First-principles data

According to SevenNet-0 (machine-learned potential), WNbTiN3 (P3m1, No. 156) (remark: without LO-TO splitting) has a highest Γ-point phonon frequency of 634 cm⁻¹.
At the PBEsol0 level, wurtzite BN shows a calculated lowest direct bandgap of 10.66 eV. Measurements on BN (hexagonal layered, P63/mmc) find a smallest direct gap of 6.36 eV (film, 300 K, photocurrent excitation spectroscopy).
At the rev-vdW-DF2 level, LiBS2 (P3m1) (-2% uniaxial strain along [0001]) (remark: doubtful: the k-points may have missed a band edge, or a crossing of bands) shows an electron effective mass m* of 0.42 m₀.
According to PBE, ordered Hf0.5Zr0.5O2 (P-421m, No. 113) has an E_f of -3.48 eV/atom.
According to MACE-MPA-0 (machine-learned potential), NiCoFeMn (P2/m, No. 10) (-1.5% (001) biaxial strain) has a strain energy per atom of 5.206 meV per atom and an average of the two in-plane principal stresses (tension taken as positive) of -5.242 GPa.
According to PBE0@PBE, Al2In3BN6 (P31m, No. 157) ([0001] axis strained uniaxially by +1%) has a calculated band gap of 2.38 eV.
According to PBE+D3(BJ), ordered GaTe0.25Se0.5S0.25 (P3m1, No. 156) (-3% (0001) biaxial strain) has a lattice constant a of 3.705 angstrom, a unit-cell parameter c of 16.18 angstrom, a density of 5.151 g/cm³, a ⟨d_NN⟩ of 2.453 angstrom, a smallest first-neighbour distance of tellurium of 2.588 angstrom and a longest Te bond length in the first coordination shell of 2.588 angstrom.
According to HSE06@PBE, GeSi2O6 (C2, No. 5) (sheared by +1.5% between the [010] and [100] axes) has a calculated lowest direct bandgap of 6.849 eV.
At the LDA level, Pb4AsTe2Br (P1) (Cm order) shows an atomic volume of 30.2 A^3/atom.
At the HSE06 level, chalcopyrite AlAgTe2 shows a calculated band gap of 2.11 eV. Experimentally, it has a band gap of 2.27 eV (chalcopyrite, 300 K).
At the PBEsol level, GaHfP2F (P-6m2) shows an atomic volume of 18.6 A^3/atom.
According to PBE, Ga2InN3 (I-4m2, No. 119) ([001] axis strained uniaxially by +2%) has an electron effective mass m* of 0.06 m₀.
According to PBE, NiCo2RuSi8 (P2/m, No. 10) (-1.2% (100) biaxial strain) has a longest Co bond length in the first coordination shell of 2.336 angstrom and an out-of-plane strain normal to (100) of 1.385 %.
At the MACE-MPA-0 (machine-learned potential) level, RuPbO3 (Pm-3m, No. 221) shows an atomic volume of 12.8 A^3/atom.
According to PBE, SnTaBa2O6 (P4/mmm, No. 123) (+3% (001) biaxial strain) (remark: doubtful) has a DOS near E_F (about ±0.4 eV) of 0.174 states/eV per atom.
At the PBE level, Ni3Fe9C5 (P-62m, No. 189) shows an E_f of 0.18 eV/atom.
At the r2SCAN level, NbVCN (R3m, No. 160) shows an atomic volume of 10.1 A^3/atom.
At the RPBE level, ordered Rb0.5Li0.5I0.5Br0.5 (R3m, No. 160) shows an E_f of -1.44 eV/atom.
According to PET-OMat-S (machine-learned potential), Sb4Bi3I3 (C2/m, No. 12) has an E_f of -0.01 eV/atom.
According to HSE06@PBE, MgZnO2 (R3m) (+1.6% biaxial strain in the (0001) plane) has a calculated lowest direct bandgap of 3.279 eV. In the lab, MgZnO2 (alloy, P63mc) shows a band gap of 4.5 eV (film).
At the PET-OMat-S (machine-learned potential) level, ordered Sn0.5Ge0.5C7 (P-42m, No. 111) shows an atomic volume of 7.6 A^3/atom.
At the PBE level, a nanosheet of Ga2MnS4 shows a net magnetization of 0.63 μB per atom.
At the PBE level, ordered NiGe0.25Si0.75 (P21, No. 4) (-4.5% (001) biaxial strain) shows an atomic volume of 12.3 A^3/atom.
At the r2SCAN level, BiAgO2 (P4mm, No. 99) (at 6 GPa) shows an atomic volume of 14.1 A^3/atom.